| Compound | Symmetry | Case | Theory | Remark | Result | measured |
|---|---|---|---|---|---|---|
| Cd$_3$Hg$_2$S$_6$Zn | P3m1, #156 | - | MS0 | - | mean electron effective mass 0.10 m_e | - |
| Cu$_2$GeMgS$_2$Te$_2$ | Fmm2, #42 | - | GW (G₀W₀@HSE06) | - | calculated smallest direct gap 1.198 eV | - |
| delta-Al$_3$Ni$_2$ | P-3m1, #164 | -1% uniaxial strain along [11-20] | r²SCAN | without LO-TO splitting | highest zone-center phonon frequency 389 cm-1 | - |
| CaCu$_2$Sr | Fm-3m, #225 | - | HSE06 | - | calculated band gap 0.0 eV | - |
| RbBrF | I4/mmm | - | AM05 | - | mean electron effective mass 1.16 m_e | - |
| MnNb$_2$ | I4/mcm, #140 | - | r²SCAN+rVV10 | - | volume 16 Å³/atom | - |
| Pb$_3$SeSnTe$_3$ | P4/mmm, #123 | +3% biaxial strain in the (001) plane | r²SCAN | - | lowest optical phonon at the zone centre (negative if imaginary) -71.10 cm⁻¹ | - |
| Hf$_3$Pd$_2$Ti | P4mm, #99 | - | HSE06 | - | density of states within about 0.2 eV of the Fermi level 0.537 states/eV per atom | - |
| La2AlSi | Amm2 | - | PBEsol | - | lowest optical phonon at the zone centre (negative if imaginary) 89.12 cm⁻¹ | - |
| Mg2Ta2O7 | Fd-3m | - | LDA | doubtful: it includes the strain energy of another functional's geometry | formation energy -3.0 eV/atom | - |
| La$_2$Ni$_2$Rh | Immm, #71 | - | PBEsol | - | bulk modulus 101 GPa | - |
| 4H-S$_2$Sn | - | -1.2% uniaxial strain along [11-20] | r²SCAN+D3(BJ) | - | energy relative to the unstrained cell 1.375 meV/atom; uniaxial stress, positive in tension -1.564 GPa | - |
| BaGaSb | P3m1, #156 | - | mTASK | - | calculated smallest direct gap 1.010 eV | - |
| CuCrSe2 | R3m | at 15 GPa | PBEsol | - | volume 16 Å³/atom | CuCrSe2 (R3m) at ambient pressure: volume = 18.89 Å³/atom (diffraction) |
| In2Al3As4Sb | R3m | - | r²SCAN | - | hole mass (harmonic mean over directions) 0.208 m_e | - |
| Hf$_2$Se$_3$Te$_3$Ti | P3m1, #156 | at 1.5 GPa | rVV10 | - | density of states within about 0.2 eV of the Fermi level 0.314 states/eV per atom | - |